| compound | symmetry | system | experimental value | functional | remark | net spin moment [Bohr magnetons per atom] |
|---|---|---|---|---|---|---|
| TaV2MoO6 | R3 | - | - | DFT-PBE | doubtful | 0.3 |
| FePb2TaO6 | Fm-3m | - | - | LAK | not the ground state | 0.5 |
| Ba3Mn2O6 | R-3c | - | - | PBE+U | - | 0.2 |
| MgNiFe4O8 | R3m | - | MgNiFe4O8 (alloy, Fd-3m): saturation moment per atom = 0.2132 μB (nanostructure, 5 K, SQUID saturation magnetization) | WC | - | 0.8 |
| CoPdF4 | Cmmm | on the lattice of CoNiF4 | - | DFT-PBE | - | 0.2 |
| VSnS3Se | P3m1 | - | - | DFT-PBEsol | - | 0.2 |
| NaMn3O6F | R-3 | - | - | DFT-r2SCAN | - | 0.8 |
| Ir4CoCu4Al7 | Cmm2 | -2.25% biaxial strain in the (100) plane | - | DFT-PBEsol | - | 0.1 |